Calculated properties

According to r2SCAN+rVV10, Ba2P (space group P-3m1, No. 164) has a volume of 50.1 Å³/atom. At the r2SCAN level, RbLiBi2O6 (space group R3) shows a volume of 18.2 Å³/atom. According to r2SCAN+rVV10, LaNi2Si2 (space group P4/nmm) has a volume of 15.9 Å³/atom. According to r2SCAN, LaY2Pd (space group Pnma, No. 62) has a volume of 29.9 Å³/atom. According to r2SCAN+rVV10, B3 AlP has a volume of 20.5 Å³/atom. At the r2SCAN level, PaAu2In (space group Fm-3m, No. 225) shows a volume of 21.6 Å³/atom. According to r2SCAN, Na2RuZnH6 (space group Fm-3m) has a volume of 8.9 Å³/atom. At the PBE level, CsLiIr4Ge4 (space group P4/mmm, No. 123) shows a volume of 21.5 Å³/atom. At the r2SCAN+rVV10 level, Cs2SnBr6 (space group P63mc) shows a volume of 34.7 Å³/atom. According to r2SCAN+rVV10, BeAl2O4 (space group Fd-3m, No. 227) has a volume of 8.1 Å³/atom. Experiment gives BeAl2O4 (Pnma) a volume of 8.14 Å³/atom (diffraction). At the r2SCAN level, LaThPbSb (space group P4/mmm, No. 123) shows a volume of 34.2 Å³/atom. At the r2SCAN level, ScZrV2Ge2 (space group P4mm, No. 99) shows a volume of 17.1 Å³/atom.